DFT (PBEsol) run on Ge3Si3N8 (space group Pm) finished: a = 7.815 angstrom, lattice parameter b = 2.995 angstrom, unit cell dimension c = 7.845 angstrom, calculated density = 4.313 g/cc, mean NN distance = 1.762 angstrom, ∠(a, c) of the conventional cell = 119.7 deg
DFT (PBE) run on Sn2GeSi4 (space group R3m, rhombohedral) finished: a = 4.102 angstrom, unit cell dimension c = 71.73 angstrom, calculated density = 4.026 g/cc, mean NN distance = 2.475 angstrom, min. Sn–1NN distance = 2.558 angstrom, distance from Sn to its farthest first-shell neighbor = 2.754 angstrom
EAM (force field) run on TiCuAl4 (space group Amm2), +1% biaxial strain in the (001) plane, other dimensions held finished: E_strained − E_unstrained = 1.711 meV per atom, mean in-plane stress (negative in compression) = 1.665 GPa
DFT-LDA run on CoNiSn2 (space group Pmm2), +2.4% uniaxial strain along [100] finished: mean density of states in a window of roughly ±0.2 eV centred on EF = 0.662 states/eV per atom, average Fermi velocity = 2.794 10⁵ m/s, spin polarisation in the vicinity of the Fermi level = -44.31 %, maximum spin magnetic moment on a single atom = 0.300 μB
HSE06 hybrid DFT run on MgCdS2 (space group P3m1) finished: theoretical band gap Eg = 3.2 eV
r2SCAN meta-GGA run on TlBiS2 (space group R-3m, rhombohedral), at 0.5 GPa finished: change in cell volume = -1.063 %
DFT-LDA run on SrPd2AsGe (space group I4mm) finished: mean density of states in a window of roughly ±0.2 eV centred on EF = 0.501 states/eV per atom
DFT-LDA run on Ga2AsSb (space group P-4m2), on the lattice of In2AsSb finished: C44 = 29.13 GPa, νH = 0.049, longitudinal wave velocity of the polycrystalline aggregate = 3.490 km s⁻¹, speed of sound (shear waves, polycrystal) = 2.404 km s⁻¹, Debye temperature from elastic constants = 249.2 K
DFT (PBE) run on CsRbMg2Cl6 (space group P-6m2, hexagonal), under biaxial strain of -2% in the (0001) plane finished: a = 7.190 angstrom, unit cell dimension c = 6.262 angstrom, calculated density = 2.842 g/cc, mean NN distance = 2.728 angstrom, min. Cl–1NN distance = 2.510 angstrom, distance from Cl to its farthest first-shell neighbor = 2.512 angstrom
DFT (PBEsol) run on W3MoSi8 (space group C2/m, monoclinic), under biaxial strain of +3% in the (001) plane finished: distance from Mo to its farthest first-shell neighbor = 2.680 angstrom, out-of-plane strain ε⊥ for the (001) orientation = -1.111 %
AM05 run on VAlO3 (space group R32, rhombohedral), under biaxial strain of +1.5% in the (0001) plane (remark: doubtful: the average over energy may be far from the value at the Fermi level itself, and can even change the other way) finished: mean density of states in a window of roughly ±0.2 eV centred on EF = 0.482 states/eV per atom
DFT-LDA run on beta-Mg3As2 finished: frequency of the lowest Γ-point optical mode (negative values denote imaginary frequencies) = 111.5 cm^-1
r2SCAN meta-GGA run on BiF5 (space group P63/mmc) finished: theoretical minimum direct band gap = 2.958 eV
DFT (PBE) run on AlBC (space group P-6m2, hexagonal) finished: average volume per atom = 10 Å^3/atom
DFT (PBEsol) run on Sc2In3Ga3O12 (space group R3) (remark: doubtful) finished: mh* (harmonic average over directions) = 2.916 m0
r2SCAN meta-GGA run on Ru2Co2NiSi10 (space group R3m), +3% biaxial strain in the (0001) plane finished: out-of-plane strain ε⊥ for the (0001) orientation = -2.647 %
GLLB-SC run on Sn3S2Se4 (space group R3, rhombohedral) finished: theoretical band gap Eg = 1.3 eV
WC run on Zn2HfSnO6 (space group R3, rhombohedral), -0.5% [11-20] uniaxial strain finished: theoretical minimum direct band gap = 2.580 eV
WC run on CoNi2Sn6 (space group I4/mmm) finished: mean density of states in a window of roughly ±0.2 eV centred on EF = 0.404 states/eV per atom
PET-MAD-S 1.6 (machine-learned potential) run on GaY2BAs4 (space group Pm, monoclinic) finished: G_Hill = 40.77 GPa, polycrystalline Young's modulus (Hill) = 103.1 GPa, νH = 0.264, longitudinal wave velocity of the polycrystalline aggregate = 4.962 km s⁻¹, speed of sound (shear waves, polycrystal) = 2.809 km s⁻¹, Debye temperature from elastic constants = 329.8 K
DFT (PBEsol) run on PbSnSTe (space group R3m, rhombohedral), under biaxial strain of -1% in the (0001) plane finished: a = 4.269 angstrom, unit cell dimension c = 21.26 angstrom, calculated density = 7.208 g/cc, mean NN distance = 2.966 angstrom, min. Sn–1NN distance = 2.890 angstrom, distance from Sn to its farthest first-shell neighbor = 3.114 angstrom
PBEsol+D3 run on LiZnN (space group F-43m) finished: frequency of the lowest Γ-point optical mode (negative values denote imaginary frequencies) = 362.0 cm^-1
rigid-ion Morse (force field) run on GeSi2O6 (space group C222, orthorhombic), at 2 GPa finished: average volume per atom = 15 Å^3/atom
SevenNet-0 (machine-learned potential) run on InGa3As2Sb2 (space group Cmm2, orthorhombic), under biaxial strain of +2% in the (001) plane finished: E_strained − E_unstrained = 3.983 meV per atom, mean in-plane stress (negative in compression) = 1.120 GPa
DFT (PBE) run on MoCr2Si6 (space group C222, orthorhombic), under biaxial strain of +1% in the (001) plane finished: E_strained − E_unstrained = 2.995 meV per atom, mean in-plane stress (negative in compression) = 3.860 GPa
DFT (PBE) run on w-BN (space group P6_3mc, hexagonal) finished: average volume per atom = 6 Å^3/atom [expt.: BN (F-43m): volume 5.91 Å³/atom (diffraction)]
DFT (PBE) run on Al2Cd (space group I4/mmm, tetragonal) finished: average Fermi velocity = 13.46 10⁵ m/s
GFN1-xTB (tight binding) run on Ge3Si5 (space group Amm2, orthorhombic), -2.4% [010] uniaxial strain finished: average volume per atom = 23 Å^3/atom
PET-MAD-S 1.6 (machine-learned potential) run on LaScSi2O7 (space group C2), -2% biaxial strain in the (001) plane finished: E_strained − E_unstrained = 5.969 meV per atom, mean in-plane stress (negative in compression) = -3.772 GPa
DFT (PBE) run on Ba2ZrTiO6 (space group Amm2), +1% uniaxial strain along [100] finished: CBM effective mass = 0.75 m0
EAM (force field) run on Ni (space group I4/mmm, tetragonal) finished: G_Hill = 85.75 GPa, polycrystalline Young's modulus (Hill) = 221.9 GPa, νH = 0.294, longitudinal wave velocity of the polycrystalline aggregate = 5.733 km s⁻¹, speed of sound (shear waves, polycrystal) = 3.097 km s⁻¹, Debye temperature from elastic constants = 464.1 K [expt.: Ni (Fm-3m): shear modulus 76 GPa (typical value), longitudinal speed of sound 5480 m/s, or 5.48 km/s, transverse speed of sound 2960 m/s (from measured elastic properties); Ni (fcc, Fm-3m): Young's modulus 200 GPa, Poisson's ratio 0.32 (polycrystal); Ni (phase not stated): Debye temperature 450 K (low-temperature limit, approximate)]
DFT (PBE) run on ZrVN2 (space group Pmmm, orthorhombic), [001]–[010] shear strain: +3.38% finished: magnetic moment per atom = 0.0 μB per atom